According to DFT (PBEsol), a (110) slab of In4 Rh1 Sc5 (space group No. 123) (t_film = 8.9 Å) has a surface formation energy of 1.2 J m⁻².

At the MS-PBEl level, a (100) slab of Ir1 Si3 Y1 (space group No. 107) (t_film = 4.2 Å) shows a work function of 4.3 eV.

At the DFT (PBEsol) level, Co1 Cu2 Ni1 (space group No. 156) shows an a-axis length of 2.476 Å, a lattice parameter c of 8.171 Å, a volumetric mass density of 9.366 g/cm3, an average nearest-neighbor distance of 2.448 Å and a separation of the closest pair of atoms of 2.420 Å.

According to HISS, S4 Sn3 Te4 Ti1 (space group No. 12) has an electronic density of states near the Fermi level (within about 0.4 eV) of 0.184 states/eV per atom.

At the DFT-LDA level, Pt incorporated on the Ru sublattice (site 4 of 4) in Ni3 Ru7 (space group No. 187) (14.3% Pt doping) shows an electronic density of states near the Fermi level (within about 0.4 eV) of 1.194 states/eV per atom, a spin polarization near EF of -12.37 %, a total spin magnetic moment of the cell of 0.854 Bohr magnetons and a maximum atom-resolved spin moment of 0.426 Bohr magnetons.

According to r2SCAN+SOC, a (10-10) slab of Ir2 Rh1 (space group No. 164) (t_film = 9.3 Å) has a work function of 5.2 eV.

At the SOGGA level, S incorporated on the F sublattice in a sheet of Ac1 Br1 F1 I1 (1-in-9 replacement) shows an ionization potential of 6.2 eV.

According to PBEsol+DMFT, Ni1 Si3 Sr1 (space group No. 107) has a max. long-lived d moment (PM state) of 0.027 Bohr magnetons, a maximum instantaneous local moment of a d shell of 0.958 Bohr magnetons and a ratio of the quasiparticle effective mass to the band mass of 1.049.

According to HISS, a (100) slab of Mg1 O3 Ti1 (space group No. 2) (t_film = 5.0 Å) has an ionization potential of 7.4 eV.

At the vdW-DF3-opt1 level, LiMgLa2Au4Zn4 (space group C2/m) shows a computed band-gap energy of 0.0 eV.

At the DFT (PBEsol) level, Co3 Pt2 Rh1 (space group No. 164) shows a net magnetization of 1.1 μB per atom.

At the DD-RSH-CAM level, PbVO3Cl (space group Pnma) shows a computed width of the largest electronic gap close to EF of 4.146 eV and a computed occupied-unoccupied gap of 4.146 eV. Experiment gives it a band gap of 2.25 eV (powder, diffuse reflectance).

At the HSE06 hybrid DFT level, In7AlAs5Sb3 (space group Pm) shows a computed width of the largest electronic gap close to EF of 0.298 eV and a computed occupied-unoccupied gap of 0.298 eV.

According to mTASK, a (10-10) slab of Ba1 K1 Sb1 (space group No. 194) (t_film = 10.3 Å) has an ionization potential of 2.7 eV.

According to r2SCAN meta-GGA, a (010) slab of ordered In0.6Ga0.4P0.4As0.6 (space group No. 8) (t_film = 4.1 Å) has a surface formation energy of 0.5 J m⁻².

According to DFT (PBEsol), neutral antisite Cu on the Y sublattice in Al3 Cu2 Ni1 Y3 (space group No. 157) (27-atom host supercell, chemical potentials taken from the elemental phases) has an energy of formation of 2.2 eV.

According to SevenNet-0 (machine-learned potential), a (11-20) slab of Ag1 Sc1 Sn1 (space group No. 187) (t_film = 11.7 Å) has a surface formation energy of 0.9 J m⁻².

At the r2SCAN meta-GGA level, a (010) slab of ordered Sc0.6Ga0.4N (space group No. 71) (t_film = 4.4 Å) shows a computed band-gap energy of 1.6 eV.

According to DFT (PBEsol), the (110) surface of YAg2Al2 (space group P4/nmm) (4.2 Å film) has a work function of 4.2 eV.

According to rev-vdW-DF2, Sn4Ge4SeS7 (space group P1) has a ΔHf of -0.5 eV/atom.

At the DFT (PBEsol) level, Pd incorporated on the Ag sublattice (next to 9 Ag and 3 Al) in Ag2 Al2 Cu3 (space group No. 156) (6.25% Pd doping) (remark: doubtful: differences from other cells or methods may come from unequal k-meshes, smearings or other settings) shows an electronic density of states near the Fermi level (within about 0.4 eV) of 0.263 states/eV per atom.

According to r2SCAN+SOC, Si substituting for Sn in ScZr3Sn2 (space group P-4m2) (1 in 8) has an electronic density of states near the Fermi level (within about 0.4 eV) of 0.804 states/eV per atom.

At the SCAN+rVV10 level, Ga1 Hg1 I1 Te1 (space group No. 156) shows a volume of 33 A^3/atom.

At the DFT-LDA level, Bi1 Ni2 Sc4 Zr1 (space group No. 69) shows an electronic density of states near the Fermi level (within about 0.4 eV) of 1.131 states/eV per atom.

At the DFT (PBEsol) level, a neutral Zr-on-Sn antisite in HfZrSn2S8 (space group C2/m) (24-atom cell, from the pure elements) shows an energy of formation of -3.6 eV.

At the DD-PBE0 level, In substituting for Sn in MgGa2SnN4 (space group I-42m) (1 in 4) (remark: doubtful) shows a computed width of the largest electronic gap close to EF of 1.423 eV and a total spin magnetic moment of the cell of 1 Bohr magnetons.

According to r2SCAN meta-GGA, Cd incorporated on the Au sublattice (next to 8 Au, 3 In and 1 Pd) in Au3 In2 Pd1 (space group No. 12) (1-in-18 replacement) has an electronic density of states near the Fermi level (within about 0.4 eV) of 0.298 states/eV per atom.

At the DFT-LDA level, a sheet of PdP2S6 (space group C2) (3 layers) shows a computed Eg^dir of 0.834 eV.

According to DFT (PBEsol), B incorporated on the C sublattice in C1 Ge4 Si4 Sn1 (space group No. 119) (1-in-5 replacement) has a substitution energy E_sub of -1.2 eV.

According to r2SCAN+rVV10, Si incorporated on the Bi sublattice (6-fold site) in β-BiNbO4 (1-in-4 replacement) (remark: doubtful) has a computed width of the largest electronic gap close to EF of 1.603 eV. Experiment gives BiNbO4 (P-1) an optical gap of 3.36 eV (at an unstated temperature, by diffuse reflectance, on a polycrystal).

According to HISS, a (010) slab of Cu5 Pd1 Zn6 (space group No. 65) (t_film = 5.7 Å) has an electronic density of states near the Fermi level (within about 0.2 eV) of 0.272 states/eV per atom.

At the PET-MAD-S 1.6 (machine-learned potential) level, S2 Se1 Te3 Zn6 (space group No. 1) shows a B0 of 56 GPa.